DFT results

crystal  space group  method  G-modulus [GPa]  Young's modulus E [GPa]  experiment
BiPSe₃  R3c  DFT-r2SCAN  8  21  -
wakefieldite (YVO₄)  -  r2SCAN+U  53  141  Young's modulus = 133 GPa
ZnIn  R3̄m  r2SCAN+rVV10  22  59  -
MoTe  P6₃/m  r2SCAN+rVV10  11  30  -
Ta₂PbC  P6₃/mmc  DFT-r2SCAN  72  187  -
Sc6Si10O29  P-1  DFT-r2SCAN  67  170  -
CrTiTaO₆  P312  DFT-r2SCAN  138  351  -
CoTi2NbS6  R-3  DFT-r2SCAN  54  128  -
Zn₂SnSb₂I₂  P4̄m2  r2SCAN+rVV10  14  36  -
Na₂BiSbSe₄  P2₁/c  DFT-r2SCAN  22  51  -
CrF₂  Pbcn  r2SCAN+U  20  54  -
Sn₅SeS₄  Ama2  DFT-r2SCAN  14  34  -
Ti₂SnC MAX phase  -  DFT-PBEsol  101  248  shear modulus = 83.9 GPa, Young's modulus = 207.4 GPa
Co₂AlGe₂  P2/m  r2SCAN+rVV10  90  230  -
TlBa6Zr6TaO21  R-3  DFT-r2SCAN  100  250  -
Cu₄Mg₂HfTiO₈  C2  DFT-r2SCAN  52  138  -